Computed values

crystal, symmetry, system, functional, remark, result, experiment
Zr2GeO6, I4/mmm, -, r2SCAN, doubtful, calculated band-gap energy 0.31 eV, -
Pb2HfTiO6, P4mm, -, r²SCANh, -, calculated band-gap energy 3.62 eV, -
In₂SbI, No. 186, -, PBE+D3(BJ), -, incompressibility 17 GPa, -
Ga2AlAs3, P3m1, +1.5% biaxial strain in the (0001) plane, PBEsol, -, V/N 23.5 A^3/atom, -
GeSiO4, C2, -0.75% biaxial strain in the (001) plane, rigid-ion Morse (force field), -, E_strain 0.733 meV atom⁻¹; avg. in-plane stress (+ = tension) -0.816 GPa, -
DyTbMn₈C₂, No. 191, -, PBE, -, formation energy from the elements -0.05 eV atom⁻¹, -
Y₃LuSi₆N₈O₆, No. 8, -, HSE06, -, calculated band-gap energy 4.08 eV, -
palladium disulfide, No. 61, using the PdSe₂ cell parameters, rVV10, -, electronic DOS in a window of about ±0.4 eV centered on the Fermi energy 0.650 states/eV per atom, -
Sn₃Ge₃Si₂, No. 156, "+1% biaxial strain parallel to (112̄0), zero out-of-plane strain", PBEsol, -, electronic DOS in a window of about ±0.2 eV centered on the Fermi energy 0.077 states/eV per atom; E_strain 2.149 meV atom⁻¹; avg. in-plane stress (+ = tension) 1.406 GPa, -
VSnS2Se2, P3m1, +1% biaxial strain in the (0001) plane, PBE+D3(BJ), -, total magnetic moment per atom 0.17 μB per atom, -
selenium, No. 51, "+2.4% biaxial strain parallel to (100), zero out-of-plane strain", vdW-DF2, -, electronic DOS in a window of about ±0.2 eV centered on the Fermi energy 0.720 states/eV per atom; E_strain 9.172 meV atom⁻¹; avg. in-plane stress (+ = tension) 2.131 GPa, -
TiO2-II, Pbcn, -, LDA+U, -, V/N 10.2 A^3/atom, TiO2 (P42/mnm): volume 10.39 Å³/atom (diffraction)
Mo₆AlSn, No. 200, -, PBE, -, formation energy from the elements -0.08 eV atom⁻¹, -
rock-salt YSe, Fm-3m, -1% biaxial strain in the (001) plane, PBEsol, -, V/N 22.5 A^3/atom, unstrained YSe (Fm-3m): volume 23.19 Å³/atom (diffraction)
silver antimony telluride, No. 166, -, PBEsol, -, a 4.280 angstrom; c-axis lattice parameter 20.39 angstrom; ρ 7.466 g/cm^3; mean NN distance 2.966 angstrom, "a = 4.295, c = 21.073 Å (neutron powder diffraction); AgSbTe2 (Fm-3m): density 7.12 g/cm³ (composition possibly Ag19Sb29Te52)"
Ti4NiP, P4/mcc, -1.5% biaxial strain in the (100) plane, revPBE, -, electronic DOS in a window of about ±0.4 eV centered on the Fermi energy 1.001 states/eV per atom, -
NaLaTi2O6, I-42m, at 4 GPa, PBEsol, doubtful, orientationally averaged effective hole mass (harmonic average) 1.989 m_0, -
NaIn₃, No. 221, -, PBEsol, -, isotropically averaged Drude plasma energy 8.580 eV; direction-averaged ρλ 8.518 10⁻¹⁶ Ω m², -
B2 cesium chloride, -, at p = 1.5 GPa, LDA, -, V/N 29.5 A^3/atom, CsCl (Pm-3m) at ambient pressure: volume 34.84 Å³/atom (diffraction)
3R-molybdenum disulphide, No. 160, -, LDA (VWN), -, orientationally averaged effective hole mass (harmonic average) 0.684 m_0, "MoS2 (2H, P63/mmc): hole mass 0.8 m_e (in the basal plane, 20 K, ARPES)"
WZ aluminum arsenide, -, using the GaAs cell parameters, r2SCAN, without LO-TO splitting, ω_max(Γ) 367 cm^-1, "unstrained AlAs (zinc blende, F-43m): highest zone-centre phonon 363 cm⁻¹ (Raman)"
tin carbide, No. 166, -, PET-OMAD-S (machine-learned potential), -, V/N 16.4 A^3/atom, -
CuAlPt₂F₁₂, No. 2, -, PET-MAD-S 1.6 (machine-learned potential), -, wavenumber of the lowest-lying optical phonon at the Brillouin zone centre (negative if imaginary) 81.56 cm^-1, -
SrZn₂Sb₂, No. 164, at p = 2 GPa, MACE-MPA-0 (machine-learned potential), -, V/N 26.8 A^3/atom, SrZn2Sb2 (P-3m1) at ambient pressure: volume 27.06 Å³/atom (diffraction)